Simulation summary

Compound & Space group & System & Theory & Remark & Result & measured \\
\hline
CaYFe$_{4}$O$_{7}$ & C2 & - & r2SCAN & - & net magnetic moment 0.00 μB per atom & - \\
Li$_{2}$PdIn & F$\bar{4}$3m & +2% uniaxial strain along [111] & PBEsol & - & density of states at the Fermi level 0.386 states/eV per atom; mean Fermi velocity 8.617 10⁵ m/s & - \\
LaSc$_{5}$GaN$_{7}$ & Cm & - & PET-OMat-S+D3(BJ) (machine-learned potential) & - & shear modulus (Hill average) 94.62 GPa; Young's modulus (Hill average) 239.9 GPa; Poisson's ratio (Hill average) 0.268; longitudinal speed of sound in a polycrystal 7.566 km/s; transverse speed of sound in a polycrystal 4.262 km/s; elastic Debye temperature 614.9 K & - \\
GdGaAl$_{2}$O$_{6}$ & Cm & - & PBEsol & - & density 5.552 g/cm³; mean distance to the nearest neighbour 1.860 Å; lattice constant a 13.82 Å; lattice constant b 3.001 Å; lattice constant c 5.712 Å; β of the conventional cell 107.9 ° & - \\
TaNb2P3 & C2 & - & r²SCAN+rVV10 & doubtful: it includes the strain energy of another functional's geometry & energy relative to the Cc order -0.199 meV/atom & - \\
PbO & - & nanosheet, +1.5% biaxial strain in its plane & PW91 & - & ionization potential 4.89 eV & - \\
Sr$_{2}$HfGeO$_{6}$ & Fm$\bar{3}$m & - & PBE & doubtful & hole mass (harmonic mean over directions) 1.179 m_e & - \\
GaAlNAs & P3m1 & - & revPBE & without LO-TO splitting & highest zone-center phonon frequency 633 cm⁻¹ & - \\
half-Heusler TiCoSb & F-43m & +1.2% uniaxial strain along [110] & PBEsol & - & lowest optical phonon at the zone centre (negative if imaginary) 233.5 cm⁻¹; mean electronic relative permittivity 19.92; long-wavelength refractive index (mean over directions) 4.463 & - \\
KO$_{3}$Br & R3m & +0.8% uniaxial strain along [1-100] & PBEsol & - & calculated band gap 3.73 eV & - \\
NbMn$_{2}$ Laves phase & - & - & PBEsol & - & volume 12.7 Å³ per atom & - \\
Co2ZrSi2 & I4/mmm & +1.5% uniaxial strain along [001] & r2SCAN & - & density of states within about 0.2 eV of the Fermi level 0.419 states/eV per atom & - \\
CsPbI$_{3}$ & I4/mcm & +1.2% uniaxial strain along [100] & PBE+D3 & - & hole mass (harmonic mean over directions) 0.198 m_e & - \\
Ta3Nb3Sn2 & Pmm2 & - & MACE-MPA-0 (machine-learned potential) & - & bulk modulus 158 GPa & - \\
MoReS$_{4}$ & C2/m & +2% uniaxial strain along [001] & LDA & - & density of states within about 0.4 eV of the Fermi level 0.422 states/eV per atom & - \\
TaMo & R$\bar{3}$m & - & WC & - & density of states within about 0.2 eV of the Fermi level 0.924 states/eV per atom; mean Fermi velocity 5.796 10⁵ m/s & - \\
SnSSe & - & nanosheet, on the lattice of WSSe & PBEsol & - & density of states within about 0.2 eV of the Fermi level 0.603 states/eV per atom & - \\
YZrFe4 & F-43m & - & r2SCAN & doubtful: it includes the strain energy of another functional's geometry & formation energy -0.05 eV per atom & - \\
In$_{4}$TeSe$_{2}$S & P3m1 & - & HSE06@PBE & - & calculated band gap 0.74 eV & - \\
rutile IrO$_{2}$ & - & -1% uniaxial strain along [110] & PBEsol & - & volume 10.4 Å³ per atom & unstrained IrO2 (P42/mnm): volume = 10.68 Å³/atom (diffraction) \\
AlInSb$_{2}$ & P$\bar{4}$m2 & +1.5% uniaxial strain along [001] & LDA & without LO-TO splitting & highest zone-center phonon frequency 313 cm⁻¹ & - \\
Sn$_{2}$ZrTiO$_{6}$ & P4/mmm & on the lattice of Pb2ZrTiO6 & PBEsol & - & mean distance to the nearest neighbour 2.146 Å; mean distance from the Sn site to its 12 nearest neighbours 2.850 Å & - \\
TiSO$_{5}$ & Pnma & +1.5% shear strain between [100] and [001] & PBE & - & mean distance to the nearest neighbour 1.571 Å; shortest distance from Ti to its first shell of neighbours 1.795 Å; longest distance from Ti to its first shell of neighbours 2.161 Å & - \\
La$_{2}$ZnHfO$_{6}$ & Fm$\bar{3}$m & - & PBEsol & - & formation energy -2.99 eV per atom & - \\